First-principles data

compound & space group & system & theory & remark & result & measured \\
\hline
BaInLaO6Si & F-43m & - & r2SCAN & - & shear modulus 59 GPa; elastic modulus 160 GPa & - \\
C2Hf3Tl2 & C2/m & - & r2SCAN & - & calculated band-gap energy 0.0 eV & - \\
GdMg3N3 & P63/mmc & - & HSE06 & - & calculated band-gap energy 2.5 eV & - \\
Al2LaO6Y & Pmn21 & - & r2SCAN & - & flatness of the equilibrium crystal habit 1.06 & - \\
CaCu2LaSi3SrZn & Ama2 & - & r2SCAN & - & atomic volume 22 Å^3/atom & - \\
Cu16Zn8Ge7SiS32 & P1 & no spin & r²SCANh & - & calculated density 4.35 g/cc & - \\
CaMgO6SrTe & Pc & (10-2) face & r2SCAN & - & E_surf 1.4 J/m2 & - \\
In3Ir9K3Sn8 & R-3m & - & r²SCAN+rVV10 & the magnetic order is undecided & magnetic moment 0.0 μ_B/atom & - \\
Sn5Sb6 & R-3m & - & r2SCAN & - & shear modulus 17 GPa; elastic modulus 46 GPa & - \\
gallium borate & P6322 & neutral V_O & HSE06 & - & M_tot(with vacancy) − M_tot(pristine) 0.00 Bohr magnetons & - \\
AgCuSe4SiSr & I-4 & - & HSE06 & - & calculated smallest valence-to-conduction band separation at the same k-point 2.01 eV; calculated fundamental gap including spin–orbit effects 1.46 eV; calculated density 5.18 g/cc; formation energy with respect to competing phases 11 meV per atom & - \\
yttrium sulfide fluoride & P213 & - & r2SCAN & - & atomic volume 19 Å^3/atom & YSF (P63/mmc): volume 19.75 Å³/atom (diffraction) \\